Computed values

1. cubic AgSnBi in #216: LDA lowest optical phonon at the zone centre (negative if imaginary) 76.16 cm⁻¹
2. monoclinic LuTaO₄ in #13: GGA-PBEsol (remark: without LO-TO splitting) highest zone-center phonon 805 cm⁻¹
3. orthorhombic Ba₂GeSe₄ in #40: optB88-vdW (remark: doubtful: it includes the strain energy of another functional's geometry) formation energy -1.39 eV per atom
4. trigonal Zn₂Ga₂Sn in #164: HSE06 (remark: doubtful: it relaxed to a cell whose proportions differ from the given one's by over 8%) density of states within about 0.2 eV of the Fermi level 0.386 states/eV per atom
5. monoclinic Sr₄ZnCdP₂As₂ in #6: GGA-PBEsol (remark: doubtful: the cell and its end members may not have kept one structure) energy of mixing from Sr2ZnPAs and Sr2CdPAs in the P21/m structure 17.53 meV/atom
6. trigonal Sr₃TiSn₂O₉ in #164: r²SCAN highest zone-centre vibration of the computed cell 833.2 cm⁻¹
7. Ti6Ru2ZnCd3 in I4mm: r²SCAN longitudinal speed of sound in a polycrystal 5.237 km/s, transverse speed of sound in a polycrystal 2.681 km/s, elastic Debye temperature 350.5 K
8. orthorhombic Ca₃ZnO₄ in #65: MACE-MPA-0 (machine-learned potential) volume 13.1 Å³ per atom
9. tetragonal VNbCN in #129: GGA-PBEsol lowest optical phonon at the zone centre (negative if imaginary) 123.9 cm⁻¹
10. tetragonal Co₃Cu in #123: r²SCAN density of states within about 0.2 eV of the Fermi level 0.647 states/eV per atom, mean Fermi velocity 3.989 10⁵ m/s, spin polarisation near the Fermi level -59.32 %, largest spin moment on one atom 1.918 μB
11. Mg4ZrSnO8 in P2/m: SOGGA static dielectric constant 14.0
12. trigonal SnSi₃ in #156: GGA-PBEsol volume 23.2 Å³ per atom
13. InGaBi2 in I-42d: GAM volume 40.1 Å³ per atom
14. La2AgAu in R3m: r²SCAN volume 30.7 Å³ per atom
15. NbSe2Br2 in C2/m, on the lattice of NbSe2I2: HSE06+D3 mean distance to the nearest neighbour 2.555 Å, mean distance from the Br site to its 2 nearest neighbours 2.840 Å
16. Na2ZnSiS2Se2 in Fmm2: PET-OMAD-S (machine-learned potential) volume 24.0 Å³ per atom
17. trigonal InAl₂P₂Sb in #156, +2.4% (0001) biaxial strain: r²SCAN energy relative to the unstrained cell 11.59 meV/atom, mean in-plane stress, positive in tension 3.057 GPa
18. CaAsPN4 in Cc: r²SCAN electron effective mass 0.61 electron masses
19. tetragonal MgZrZn in #129, +3.6% (001) biaxial strain: r²SCAN lattice constant a 3.234 Å, lattice constant c 11.21 Å, density 5.126 g/cm³, mean distance to the nearest neighbour 2.835 Å, shortest distance from Zr to its first shell of neighbours 2.906 Å, longest distance from Zr to its first shell of neighbours 3.234 Å
20. tetragonal Cd₅Se₄Te in #87: LDA density of states within about 0.4 eV of the Fermi level 0.376 states/eV per atom
21. orthorhombic BaNiAs₂ in #63: SevenNet-l3i5 (machine-learned potential) volume 21.8 Å³ per atom
22. CaYSeS in R3m, +3.6% shear strain between [0001] and [1-100]: GGA-PBEsol density of states within about 0.2 eV of the Fermi level 0.344 states/eV per atom, mean Fermi velocity 6.329 10⁵ m/s, energy relative to the unstrained cell 5.937 meV/atom, shear stress 2.381 GPa
23. trigonal BaLaAg₂Zn₂ in #164: HSE06 formation energy -0.29 eV per atom
24. RbAu in Fm-3m: GGA-PBEsol volume 40.6 Å³ per atom; vs experiment: RbAu (Pm-3m): volume 34.41 Å³/atom (293 K, diffraction)